NdCoGe (P4/nmm): calculated and measured properties

Volume
- calculated, r2SCAN: 20.14 Å³/atom
- calculated, r²SCAN+rVV10: 19.82 Å³/atom
- lab: 19.38 Å³/atom (diffraction)